DFT results

According to GGA-PBEsol, ordered Ta0.5Nb0.5N (space group Pc) has a length of lattice vector a of 4.084 angstrom, a lattice parameter b of 4.084 angstrom, a lattice parameter c of 5.503 angstrom, a density of 11.76 g/cm^3, a nearest-neighbor distance averaged over all atoms of 2.203 angstrom and a conventional unit-cell parameter β of 111.8 deg.
According to SCAN, NaBiTiSnO6 (space group R3) (-3% uniaxial strain along [11-20], other dimensions held) has a calculated bandgap energy of 2.59 eV.
According to GGA-PBE, Ti2ZrBa3O9 (space group P-3m1) has an effective mass of electrons of 0.61 m₀.
At the PET-OMat-S (machine-learned potential) level, Ag2MnGeS4 (space group I-42m) (remark: not the ground state; without LO-TO splitting) shows a top zone-centre optical mode of 385 cm⁻¹.
At the PW91 level, ZrBaCs2S4 (space group P-3m1) (under 2 GPa) shows a density of states within about 0.2 eV of the Fermi energy of 0.912 states/eV per atom.
According to GGA-PBEsol, Al2CoZr6 (space group P-62m) has a length of lattice vector a of 7.852 angstrom, a lattice parameter c of 3.285 angstrom, a density of 6.252 g/cm^3, a nearest-neighbor distance averaged over all atoms of 2.751 angstrom, a min. Zr–1NN distance of 2.558 angstrom and a longest center-to-vertex distance in the Zr coordination polyhedron of 3.285 angstrom. Experiment gives it a = 7.93, c = 3.31 Å (β1-K2UF6 type, X-ray powder diffraction) and a density of 6.08 g/cm³ (β1-K2UF6 type, X-ray density, X-ray powder diffraction).
At the AM05 level, K2NiF4-type CoK2F4 (space group I4/mmm) shows a net magnetic moment μ of 0.43 Bohr magnetons per atom.
According to PET-OMat-S (machine-learned potential), Sc2YN3 (space group P-3m1) has a lowest optical phonon frequency at Γ (imaginary shown as negative) of 143.8 cm⁻¹.
According to LAK, Zr2SSe3 (space group C2) (on the lattice of Sn2SSe3) has a hole effective mass (harmonic mean over directions) of 2.077 m₀.
At the GGA-PBE level, TiNbN2 (space group C2/m) shows an atomic volume of 10.3 A^3/atom.
According to GGA-PBEsol, CoBiO3 (space group R3c) (biaxial ε∥ = +2%, (0001) plane) has a length of lattice vector a of 5.514 angstrom, a lattice parameter c of 12.60 angstrom, a density of 9.489 g/cm^3, a nearest-neighbor distance averaged over all atoms of 2.031 angstrom, a min. Co–1NN distance of 1.947 angstrom and a longest center-to-vertex distance in the Co coordination polyhedron of 1.967 angstrom.
According to GGA-PBEsol, ordered MgTi0.5Hf0.5O3 (space group R3) has a calculated Eg^dir of 3.826 eV.
According to GGA-PBE, InScO3 (space group Pm-3m) has a density of states within about 0.2 eV of the Fermi energy of 0.547 states/eV per atom, a Hill-averaged shear modulus GH of 38.26 GPa, an isotropic Young's modulus in the Voigt–Reuss–Hill (VRH) scheme of 104.1 GPa, an elastic constant C11 of 229.7 GPa, an elastic constant C12 of 71.20 GPa and an elastic constant C44 of 22.39 GPa.
According to r²SCAN+rVV10, Ta2SiS2 (space group R-3m) (biaxial ε∥ = -1.5%, (0001) plane) has a calculated bandgap energy of 0.00 eV.
According to MACE-MPA-0 (machine-learned potential), Ge5C3 (space group P-43m) (remark: without LO-TO splitting) has a top zone-centre optical mode of 538 cm⁻¹.
According to GGA-PBE, In3Cu4ScO8 (space group C2/m) has a min. Sc–1NN distance of 2.143 angstrom and a longest center-to-vertex distance in the Sc coordination polyhedron of 2.149 angstrom.
According to GGA-PBE, Pb2ZrTiO6 (space group R3m) (-1% biaxial strain in the (0001) plane) has a hole effective mass (harmonic mean over directions) of 0.679 m₀, an E_strained − E_unstrained of 2.371 meV atom⁻¹ and a mean biaxial stress (tension positive) of -2.762 GPa.
According to GFN1-xTB (tight binding), a free-standing 2D crystal of ordered W0.5Mo0.5S2 (biaxially strained in plane by -1.5%) has an effective mass of electrons of 0.57 m₀.
According to GGA-PBE, Ta3Si3C4Ge2 (space group P3m1) (under 20 GPa) has an atomic volume of 13.1 A^3/atom.
At the r2SCAN meta-GGA level, NbBiBa2O6 (space group Amm2) shows a calculated bandgap energy of 0.70 eV. Experimentally, NbBiBa2O6 (double perovskite, R-3) has a band gap of 2.8 eV (film, 300 K, UV-vis-NIR absorption).
At the GGA-PBEsol level, ZnSnTe2 (space group R-3m) (under 3 GPa) shows a density of states within about 0.2 eV of the Fermi energy of 0.323 states/eV per atom and a mean magnitude of the group velocity on the Fermi surface of 8.634 10⁵ m/s.
According to GGA-PBE, Pb2GeS3 (space group P-3m1) (remark: doubtful: the gap is so narrow that the bands may be inverted) has a hole effective mass (harmonic mean over directions) of 0.106 m₀.
At the GGA-PBEsol level, W3Ta4ZrC8 (space group R3m) (biaxial ε∥ = -2.4%, (0001) plane) shows a length of lattice vector a of 3.061 angstrom, a lattice parameter c of 62.69 angstrom, a density of 14.33 g/cm^3, a nearest-neighbor distance averaged over all atoms of 2.179 angstrom, a min. W–1NN distance of 2.147 angstrom and a longest center-to-vertex distance in the W coordination polyhedron of 2.200 angstrom.
According to DFT-LDA, Ga3PAs2 (space group Pmm2) (biaxial ε∥ = +2%, (100) plane) has a hole effective mass (harmonic mean over directions) of 0.073 m₀.
At the PW91 level, Ni2CeAs2 (space group I4/mmm) (remark: doubtful) shows a net magnetic moment μ of 0.06 Bohr magnetons per atom.
According to GGA-PBEsol, ZnFe3C (space group Pm-3m) has a density of 7.779 g/cm^3, a nearest-neighbor distance averaged over all atoms of 2.024 angstrom, a length of lattice vector a of 3.739 angstrom and a mean Zn-site bond distance (CN = 12) of 2.644 angstrom.
At the GGA-PBE level, Rb2GeS3 (space group C2/m) shows a min. S–1NN distance of 2.187 angstrom and a longest center-to-vertex distance in the S coordination polyhedron of 2.321 angstrom.
According to GGA-PBEsol, AlTi2Hf2N3 (space group P-3m1) (biaxial ε∥ = +1.5%, (0001) plane) has a length of lattice vector a of 3.119 angstrom, a lattice parameter c of 23.75 angstrom, a density of 8.658 g/cm^3, a nearest-neighbor distance averaged over all atoms of 2.251 angstrom, a min. N–1NN distance of 2.095 angstrom and a longest center-to-vertex distance in the N coordination polyhedron of 2.257 angstrom.
At the GGA-PBE level, Al2Hf3Ba3 (space group P-4m2) shows a density of states within about 0.2 eV of the Fermi energy of 1.230 states/eV per atom.
At the GGA-PBEsol level, hcp Zr shows a density of states within about 0.2 eV of the Fermi energy of 1.022 states/eV per atom, a mean magnitude of the group velocity on the Fermi surface of 3.340 10⁵ m/s, an orientationally averaged unscreened plasma frequency of 4.143 eV, a free-carrier plasma energy in the ab plane of 3.963 eV, a Drude ħω_p (c-axis component) of 4.482 eV and a (ρλ)_avg over directions of 12.48 10⁻¹⁶ Ω m².
At the GGA-PBE level, AlBSb2 (space group R3m) (under 3 GPa) shows a density of states within about 0.2 eV of the Fermi energy of 0.086 states/eV per atom.
At the GGA-PBE level, lanarkite-type MoPb2O5 (uniaxial [010] strain of -2%) shows an atomic volume of 18.4 A^3/atom. In the lab, unstrained MoPb2O5 (C2/m) shows a volume of 17.19 Å³/atom (293 K, diffraction).